First-principles data

PET-MAD-S 1.6 (machine-learned potential) run on rhombohedral antimony, +2.25% (11-20) biaxial strain finished: cell volume per atom = 32.7 Å³/atom [observed: unstrained Sb (R-3m): volume = 30.14 Å³/atom (diffraction)]